Computed values

Formula, Symmetry, Method, Remark, Result, measured
rock-salt LiBr, Fm-3m, GGA-PBE, -, G_H 16.12 GPa; Hill-averaged Young's modulus 40.02 GPa; elastic modulus C11 42.25 GPa; elastic modulus C12 17.49 GPa; elastic modulus C44 19.24 GPa, "shear modulus = 15.02 GPa (NaCl structure, polycrystal, 298 K, Voigt-Reuss-Hill average of single-crystal constants, from single-crystal elastic constants), Young's modulus = 37.67 GPa (NaCl structure, polycrystal, 298 K, Voigt-Reuss-Hill average of single-crystal constants, from single-crystal elastic constants), C11 = 39.4 GPa (single crystal, 298 K), C12 = 18.7 GPa (300 K), C44 = 19.1 GPa (rock salt, single crystal)"
ordered Ta0.5Nb0.5Si, P-6m2, PET-MAD-S 1.6 (machine-learned potential), doubtful: the cell is unstable against strain in DFT, G_H 41.53 GPa; Hill-averaged Young's modulus 111.2 GPa; elastic modulus C11 200.2 GPa; elastic modulus C12 108.3 GPa; elastic modulus C13 7.63 GPa; elastic modulus C33 398.9 GPa, -
IrPd, P4/mmm, PET-OMAD-S (machine-learned potential), -, G_H 127.2 GPa; Hill-averaged Young's modulus 330.9 GPa; maximum zone-centre phonon frequency ω_max of the modelled cell 238.3 1/cm; mixing energy relative to Pd and Ir in the Fm-3m structure 174.0 meV/atom; Hill-averaged Poisson ratio 0.301; v_L (polycrystal) 5.055 km/s, -
ordered Ti0.5Zr0.5C, I4_1/amd, PET-MAD-S 1.6 (machine-learned potential), -, G_H 162.6 GPa; Hill-averaged Young's modulus 389.8 GPa; elastic modulus C11 450.3 GPa; elastic modulus C12 89.44 GPa; elastic modulus C13 97.78 GPa; elastic modulus C33 471.1 GPa, -